First-principles data

compound	space group	system	method	remark	result	expt.
Ni2Cu3(001)	C2/m	film thickness 4.0 Å	r2SCAN	-	calculated energy gap 0.00 eV	-
TiIrSi2	Pmc21	(010) surface, 9.3 Å film	PBEsol	-	density of states within about 0.2 eV of the Fermi energy 0.696 states/eV per atom	-
YNi2B2C(100)	I4/mmm	film thickness 5.3 Å	RPBE	-	workfunction 3.90 eV	-
CrFeNi4S8	F-43m	-	PBEsol	-	density of states within about 0.4 eV of the Fermi energy 0.621 states/eV per atom; alloy formation enthalpy from the Fd-3m parent compounds FeNi2S4 and CrNi2S4 6.633 meV atom⁻¹	-
TiMoWReS8	Pmm2	-	PBE+D3(BJ)	-	density of states within about 0.4 eV of the Fermi energy 0.415 states/eV per atom; alloy formation enthalpy from the Pmm2 parent compounds TiMo2ReS8 and TiW2ReS8 1.490 meV atom⁻¹	-
ZrPt3Si4	Pm	neutral Zr vacancy, 32-atom cell, from the pure elements	PBE	-	E_form 1.76 eV	-
δ′-NbN	P63/mmc	-	LDA	-	density of states within about 0.2 eV of the Fermi energy 0.212 states/eV per atom; avg. Fermi velocity vF 4.412 10⁵ m/s	-
Sn4Ge2PbSi	Pm	-	PET-OMAD-S (machine-learned potential)	-	cell volume per atom 30.3 Å³ per atom	-
In2AlSb3(100)	I-4m2	film thickness 9.1 Å	PBE+D3(BJ)	-	E_vac − E_CBM 3.70 eV	-
PdNi(10-10)	R-3m	film thickness 4.6 Å	LDA	-	magnetic moment per atom 0.58 μB/atom	-
SrCaCu2Sb2(11-20)	P-3m1	film thickness 6.8 Å	PET-MAD-S 1.6 (machine-learned potential)	-	surface energy 0.94 J/m²	-
NiFe	R-3m	-	PBEsol	-	magnetic moment per atom 1.56 μB/atom	Fe0.5Ni0.5 (alloy, Fm-3m): saturation moment per atom 1.65 μB (magnetisation)
LaYSc2O6(010)	Cm	film thickness 5.1 Å	PBEsol	-	ionization potential 3.97 eV	-
MgMn3Te4	P-4m2	neutral Mg vacancy, 32-atom cell, from the pure elements	PBEsol	-	E_form 3.13 eV	-
hexagonal TaSi2(0001)	-	film thickness 13.2 Å	PBEsol	doubtful: it includes the strain energy of another functional's geometry	surface energy 2.64 J/m²	-
ordered Sn0.5Ge0.5O2(010)	Cmmm	film thickness 13.1 Å	PBEsol	-	surface energy 1.11 J/m²	-
PbGe	F-43m	neutral Ge vacancy, 32-atom cell, Ge-rich	MACE-MPA-0 (machine-learned potential)	-	E_form -0.10 eV	-
HfTiGe2Si2	C2	-	PET-OMat-S (machine-learned potential)	-	arithmetic mean of the Voigt and Reuss shear moduli 84.47 GPa; modulus of elasticity (Hill average) 205.7 GPa	-
ordered Mg0.25Cd0.75O(010)	Cm	film thickness 7.1 Å	r2SCAN	-	E_vac − E_CBM 4.59 eV	-
Ge3Si	P3m1	neutral Ge vacancy (site 2 of 6), 32-atom cell, Ge-rich	PBE	doubtful	E_form 2.04 eV	-
SrCaAsI	Pmm2	+1% biaxial strain in the (001) plane, indexed on the ordered cell	PBEsol	-	a 4.880 Å; lattice parameter b 4.957 Å; unit-cell parameter c 7.172 Å	-
ZnSnTe3	R3m	-	MACE-MPA-0 (machine-learned potential)	without LO-TO splitting	top zone-centre optical mode 131 cm⁻¹	-
Cd8SSe4Te3	P3m1	point defect Au_Cd (site 7 of 8), dopant: Au, 12.5%	PBE	-	a 4.431 Å; unit-cell parameter c 29.24 Å; doped-site bond distance d_avg, averaged over the 4 nearest neighbours 2.674 Å; ΔV/V (per-atom volumes) -1.874 %	-
Sc2H3F3	R32	point defect S_F, 1 in every 12 substituted	PBE	-	substitutional energy 4.86 eV	-
RuCuAl4	P4/nmm	point defect Mn_Ru, 1 in every 4 substituted	r2SCAN	doubtful	M_tot per cell 3.864 μB	-
ZnTlGaO4	R3m	-	SevenNet-0+D3(BJ) (machine-learned potential)	-	cell volume per atom 12.6 Å³ per atom	-
PdTaNbS6	Cm	sheet, 1-layer slab	PBE	-	workfunction 5.60 eV	-
2H-WSe2	-	point defect Fe_W, biaxial ε∥ = +4.5% on (0001), 12.5% Fe	rev-vdW-DF2	-	a 3.428 Å; unit-cell parameter c 12.75 Å; doped-site bond distance d_avg, averaged over the 6 nearest neighbours 2.482 Å; ΔV/V (per-atom volumes) -0.964 %	-
Ca2NiH4	Cmmm	point defect Pb_Ca, 1 in every 8 substituted	PBEsol	-	substitutional energy 1.37 eV	-
AsP3Nb4O16	P1	-	PBEsol	-	mass per unit volume 4.236 g/cm³; average nearest-neighbor distance 1.762 Å; a 4.917 Å; lattice parameter b 5.397 Å; unit-cell parameter c 11.75 Å; mean separation ⟨d⟩ between arsenic and its 3 closest neighbors 1.889 Å	-
Cs2PbCdBr3Cl3	Pmmm	-	LDA	-	calculated energy gap 0.93 eV	-
S	Cmmm	-	PBE+D3(BJ)	-	density of states within about 0.2 eV of the Fermi energy 0.437 states/eV per atom; avg. Fermi velocity vF 14.95 10⁵ m/s	-